tetragonal MgPd₄Sr₂Zn₃ (#115) by DFT-r2SCAN => average volume per atom 20 Å³/atom
orthorhombic GeIn₅Y₂ (#47) by DFT-r2SCAN => average volume per atom 24 Å³/atom
Pd4PtAu5 (P-1) by DFT-r2SCAN => average volume per atom 16 Å³/atom
ScMgSi (Pnma) by DFT-r2SCAN => average volume per atom 19 Å³/atom
RbK2VF5 (Immm) by r2SCAN+U => average volume per atom 17 Å³/atom
Sr2YbAsCl3 (P4/mmm) by r2SCAN+rVV10 => average volume per atom 30 Å³/atom
triclinic C₁₇H₁₆BrClN₂Pt (#2) by r2SCAN+rVV10 => average volume per atom 11 Å³/atom
hexagonal AgSnSr (#187) by DFT-r2SCAN => average volume per atom 28 Å³/atom
monoclinic F₅KLiY (#14) by DFT-r2SCAN => average volume per atom 14 Å³/atom; vs measured: volume = 13.68 Å³/atom (diffraction)
rhombohedral Ni₃RhSc₂ (#166) by DFT-r2SCAN => average volume per atom 14 Å³/atom
cubic Fe₄Sb₁₂Sc (#204) by DFT-r2SCAN => average volume per atom 23 Å³/atom
tetragonal Ag₃Al₄Ba₂Ga (#115) by DFT-r2SCAN => average volume per atom 23 Å³/atom
monoclinic C₃In₃Ta₂Ti₄ (#15) by DFT-r2SCAN => average volume per atom 15 Å³/atom
tetragonal InSb₂Zn₂ (#139) by r2SCAN+rVV10 => average volume per atom 25 Å³/atom
Ni2Ge (P-3m1) by DFT-r2SCAN => average volume per atom 12 Å³/atom
tetragonal CoNi₂Ta (#139) by DFT-r2SCAN => average volume per atom 12 Å³/atom